tausonite (SrTiO3), +1% biaxial strain parallel to (001) / DFT (LDA) / average volume per atom 11.7 Å3/atom [measured: unstrained SrTiO3 (Pm-3m): volume 11.85 Å³/atom (diffraction)]
VMn (Pm-3m) / PET-OMat-S (machine-learned potential) / average volume per atom 11.9 Å3/atom [measured: volume 12.19 Å³/atom (diffraction)]
Ba2CaIrO6 (Fm-3m) / DFT (PBE) (remark: not the ground state) / average volume per atom 15.1 Å3/atom [measured: volume 14.63 Å³/atom (298 K, diffraction)]
orthorhombic HgTe5 (Pmna) / DFT (PBEsol) / average volume per atom 30.9 Å3/atom
B2NP (Cmm2), at 4.5 GPa / PET-OMAD-S+D3(BJ) (machine-learned potential) / average volume per atom 10.8 Å3/atom
orthorhombic TaNbSb2 (Imm2) / PET-OMAD-S (machine-learned potential) / average volume per atom 20.7 Å3/atom
tetragonal Fe5Co3Pt2 (P4/mmm), -2% biaxial strain parallel to (001) / DFT (PBEsol) / average volume per atom 11.8 Å3/atom
tetragonal TaNbRu6 (P4/mmm), uniaxially strained by +0.75% along [100] / PET-OMat-S (machine-learned potential) / average volume per atom 14.8 Å3/atom
monoclinic WMoO6 (P21/m), under 8 GPa / SevenNet-0 (machine-learned potential) / average volume per atom 13.9 Å3/atom
B1 GaN / DFT (PBE) / average volume per atom 9.7 Å3/atom [measured: GaN (P63mc): volume 11.52 Å³/atom (diffraction)]
trigonal Zn2SeTe (P3m1), +1% biaxial strain parallel to (10-10) / DFT (PBE) / average volume per atom 26.9 Å3/atom
tetragonal SiSH2 (P4/mmm) / PET-OMAD-S (machine-learned potential) / average volume per atom 12.3 Å3/atom